Calculations on Pd substituting for Pt (4-fold site) in La2CoPt3Ge4 [C222] (1 in 9) with DFT-PBEsol yield a lattice constant a of 6.067 Å, a lattice constant b of 6.088 Å, a lattice constant c of 10.04 Å, a mean distance from the doped site to its 4 nearest neighbours of 2.474 Å and a change in volume per atom of -0.016 %.

With DFT-PBEsol, we obtain for a substitutional yttrium impurity at the bismuth site (Y_Bi) in rhombohedral BiAlO3 [R3c, rhombohedral] (1 of 8 replaced) a lattice constant a of 5.348 Å, a lattice constant c of 13.17 Å, a mean distance from the doped site to its 6 nearest neighbours of 2.359 Å and a change in volume per atom of -1.236 %.

Calculations on MoRuRhCo [Pm, monoclinic] with DFT-r2SCAN yield a lattice constant a of 5.329 Å, a lattice constant b of 4.238 Å and a lattice constant c of 5.361 Å.

Calculations on a substitutional beryllium impurity at the silicon site (Be_Si) (site 2 of 2) in silica [P2_12_12_1, orthorhombic] (doped with 6.25% beryllium) with DFT-r2SCAN yield a lattice constant a of 6.950 Å, a lattice constant b of 6.966 Å, a lattice constant c of 7.165 Å, a mean distance from the doped site to its 4 nearest neighbours of 1.587 Å and a change in volume per atom of 0.798 %.

With DFT-r2SCAN, we obtain for a substitutional silicon impurity at the germanium site (Si_Ge) in Sc2Rh5B2Ge [P4/mbm, tetragonal] (1 of 4 replaced) a lattice constant a of 9.128 Å, a lattice constant c of 3.138 Å, a mean distance from the doped site to its 8 nearest neighbours of 2.561 Å and a change in volume per atom of -0.507 %.

With DFT-PBEsol, we obtain for Hf2MnFe3 [R-3m, rhombohedral] a lattice constant a of 4.854 Å, a lattice constant c of 11.97 Å, a density of 11.82 g/cm³, a mean distance to the nearest neighbour of 2.569 Å and a mean distance from Fe to its 6 nearest neighbours of 2.431 Å.

With DFT-r2SCAN, we obtain for a substitutional yttrium impurity at the strontium site (Y_Sr) in Ba2SrB2O6 [R-3m, rhombohedral] (1 of 4 replaced) a lattice constant a of 5.475 Å, a lattice constant c of 18.91 Å, a mean distance from the doped site to its 6 nearest neighbours of 2.279 Å and a change in volume per atom of -0.933 %.

With DFT-r2SCAN, we obtain for a substitutional cadmium impurity at the bismuth site (Cd_Bi) (3-fold site) in CaBi2TiO6 [R3, rhombohedral] (1 of 6 replaced) a lattice constant a of 5.720 Å, a lattice constant c of 14.65 Å, a mean distance from the doped site to its 3 nearest neighbours of 2.329 Å and a change in volume per atom of -1.837 %.

With DFT-r2SCAN, we obtain for barium triselenide [P2_12_12, orthorhombic] a lattice constant a of 8.733 Å, a lattice constant b of 10.55 Å and a lattice constant c of 5.374 Å.

With DFT-PBEsol, we obtain for cobalt at a substitutional site (Co_Ir) in iridium (doped with 3.7% cobalt) a lattice constant a of 3.819 Å, a mean distance from the doped site to its 12 nearest neighbours of 2.684 Å and a change in volume per atom of -0.873 %.

With DFT-r2SCAN, we obtain for a substitutional indium impurity at the tin site (In_Sn) in Hf5SnSb2 [C2/c, monoclinic] (1 of 4 replaced) a lattice constant a of 12.39 Å, a lattice constant b of 11.03 Å, a lattice constant c of 5.657 Å, a mean distance from the doped site to its 10 nearest neighbours of 2.942 Å and a change in volume per atom of -0.042 %.

Calculations on a substitutional zinc impurity at the indium site (Zn_In) (site 1 of 6) in In6N3PAs2 [P3m1, trigonal] (1 of 18 replaced) with DFT-r2SCAN yield a lattice constant a of 3.831 Å, a lattice constant c of 19.53 Å, a mean distance from the doped site to its 4 nearest neighbours of 2.236 Å and a change in volume per atom of -2.006 %.

Calculations on a substitutional rhenium impurity at the mercury site (Re_Hg) in tiemannite (mercury selenide) (1 of 16 replaced) with DFT-r2SCAN yield a lattice constant a of 6.170 Å, a mean distance from the doped site to its 4 nearest neighbours of 2.378 Å and a change in volume per atom of -0.672 %.

With DFT-r2SCAN, we obtain for Re substituting for S (site 1 of 3) in V5S8 [C2/m] (1 in 16) (remark: doubtful) a lattice constant a of 11.18 Å, a lattice constant b of 7.018 Å, a lattice constant c of 7.921 Å, a mean distance from the doped site to its 4 nearest neighbours of 2.438 Å and a change in volume per atom of 1.660 %.

Calculations on a substitutional gold impurity at the palladium site (Au_Pd) (next to 1 In, 6 Pd and 7 Ti) in Ti2Pd3In [P-3m1, trigonal] (1 of 18 replaced) with DFT-r2SCAN yield a lattice constant a of 4.505 Å, a lattice constant c of 11.18 Å, a mean distance from the doped site to its 14 nearest neighbours of 2.933 Å and a change in volume per atom of 0.458 %.

Calculations on In2SnSe [I-42d] with DFT-r2SCAN yield a lattice constant a of 6.380 Å, a lattice constant c of 13.04 Å, a density of 5.350 g/cm³, a mean distance to the nearest neighbour of 2.779 Å and a shortest distance between two atoms of 2.776 Å.

Calculations on a substitutional nickel impurity at the niobium site (Ni_Nb) in WC-type niobium nitride (1 of 18 replaced) with DFT-r2SCAN yield a lattice constant a of 2.950 Å, a lattice constant c of 2.860 Å, a mean distance from the doped site to its 6 nearest neighbours of 2.321 Å and a change in volume per atom of -0.756 %.

With DFT-r2SCAN, we obtain for TlInSe [C2/m] a lattice constant a of 13.19 Å, a lattice constant b of 4.242 Å, a lattice constant c of 7.820 Å, a density of 7.235 g/cm³, a mean distance to the nearest neighbour of 2.890 Å and a β of the conventional cell of 123.3 °.

Calculations on Ca5ZnO6 [C2/m, monoclinic] with DFT-r2SCAN yield a lattice constant a of 5.769 Å, a lattice constant b of 10.01 Å and a lattice constant c of 5.758 Å.

Calculations on Ca2Au3Ga4Al [C222, orthorhombic] with DFT-r2SCAN yield a lattice constant a of 5.882 Å, a lattice constant b of 5.886 Å and a lattice constant c of 11.47 Å.

Calculations on Mg13Ag2 [P-1, triclinic] with DFT-r2SCAN (remark: doubtful: the k-mesh, or the interpolation on it, may be too coarse) yield a lattice constant a of 5.964 Å, a lattice constant b of 7.635 Å and a lattice constant c of 7.765 Å.

Calculations on Yb9Si13Ge2 [R3] (far pair) with DFT-r2SCAN yield a lattice constant a of 11.46 Å, a lattice constant c of 12.48 Å and a shortest distance between the two Ge atoms of 4.158 Å.

Calculations on a substitutional iridium impurity at the vanadium site (Ir_V) in NbVO5 [Pnma, orthorhombic] (1 of 4 replaced) with DFT-r2SCAN yield a lattice constant a of 11.71 Å, a lattice constant b of 5.562 Å, a lattice constant c of 7.068 Å, a mean distance from the doped site to its 4 nearest neighbours of 1.827 Å and a change in volume per atom of -0.425 %.

Calculations on Pt6AgSn [P4/mmm, tetragonal] with DFT-r2SCAN yield a lattice constant a of 4.010 Å and a lattice constant c of 7.939 Å.

With DFT-r2SCAN, we obtain for a substitutional niobium impurity at the yttrium site (Nb_Y) (site 1 of 2) in C-type yttrium oxide (1 of 16 replaced) a lattice constant a of 10.57 Å, a mean distance from the doped site to its 6 nearest neighbours of 2.199 Å and a change in volume per atom of -1.077 %.

With DFT-PBEsol, we obtain for MgMnSi [P4/nmm, tetragonal] a lattice constant a of 3.785 Å and a lattice constant c of 6.328 Å.

Calculations on Ta substituting for U in UO3 [P212121] (1 in 8) with DFT-PBEsol yield a lattice constant a of 5.129 Å, a lattice constant b of 5.471 Å, a lattice constant c of 7.333 Å, a mean distance from the doped site to its 2 nearest neighbours of 1.950 Å and a change in volume per atom of -2.586 %.

With DFT-r2SCAN, we obtain for MgIr3 [I4/mmm] a lattice constant a of 3.860 Å and a lattice constant c of 7.728 Å.

With DFT-r2SCAN, we obtain for Ir substituting for Pt (next to 6 Fe, 6 Mn, 1 Pd and 1 Pt) in Mn3Fe6Pt2Pd [Pmm2] (1 in 4) a lattice constant a of 4.169 Å, a lattice constant b of 4.201 Å, a lattice constant c of 9.285 Å, a mean distance from the doped site to its 14 nearest neighbours of 2.786 Å and a change in volume per atom of -0.631 %.

Calculations on In2GaAl3P6 [Pm, monoclinic] with DFT-r2SCAN yield a lattice constant a of 6.875 Å, a lattice constant b of 3.966 Å and a lattice constant c of 9.726 Å.

Experimentally, Sb4O5Cl2 (P21/c) has a = 6.244, b = 5.114, c = 13.55 Å (single crystal, 293 K, single-crystal X-ray diffraction, on the paper's own axes). Calculations on Sb4O5Cl2 [P2_1/c, monoclinic] with DFT-HSE06 yield a lattice constant a of 6.325 Å, a lattice constant b of 5.176 Å and a lattice constant c of 13.91 Å.

When Sr6Ga5N (R-3c) is measured, a = 7.58, c = 40.413 Å (trigonal). Calculations on Sr6Ga5N [R-3c, rhombohedral] with DFT-r2SCAN yield a lattice constant a of 7.547 Å and a lattice constant c of 40.28 Å.